DFT results

We ran LDA on WMoSeSTe2 in P3m1 (+1.6% uniaxial strain along [11-20]) and found that its computed minimum direct band gap is 0.769 eV. When a two-dimensional crystal of SnTe is calculated with PBE, the computed minimum direct band gap is 0.741 eV. When ZrAl₂PbO₆ in R32 is calculated with PBE, the computed minimum direct band gap is 2.850 eV. When Ta₂LiNaSe₆ in R32 is calculated with PBEsol0 (remark: doubtful: a single step from semilocal orbitals may not be sound here), the computed minimum direct band gap is 0.691 eV. We ran PBEsol on HfSnO4 in R-3m (on the lattice of HfTiO4) and found that its computed minimum direct band gap is 2.893 eV. Experiment gives AlN (F-43m) a smallest direct gap of 5.93 eV (film, spectroscopic ellipsometry). We ran r2SCAN on AlN in F-43m (+2% biaxial strain in the (111) plane) and found that its computed minimum direct band gap is 4.380 eV. When Al₂GaP₃ in I4̄m2 ((100)-plane biaxial strain: +2%) is calculated with LDA, the computed minimum direct band gap is 1.584 eV. In experiments on BP (F-43m), the smallest direct gap is 4.25 eV (film, photo- and electroreflectance). We ran GW (G0W0@PBE) on zinc blende BP (uniaxial [111] strain of -3%) and found that its computed minimum direct band gap is 3.959 eV. We ran LDA on Zn₅S₂Se₂Te in R3m ((0001)-plane biaxial strain: +1.6%) and found that its computed minimum direct band gap is 0.300 eV. We ran PBE+D3(BJ) on SnBi₂CaO₆ in R3̄ ((0001)-plane biaxial strain: +0.75%) and found that its computed minimum direct band gap is 2.455 eV. When tetragonal TiPbO₃ ((001)-plane biaxial strain: +1.6%) is calculated with GW (G0W0@LDA), the computed minimum direct band gap is 3.356 eV. When MgZnO2 (alloy, P63mc) is measured, the band gap is 4.5 eV (film). We ran PBE on MgZnO2 in P3m1 (-1% uniaxial strain along [1-100]) and found that its computed minimum direct band gap is 1.697 eV.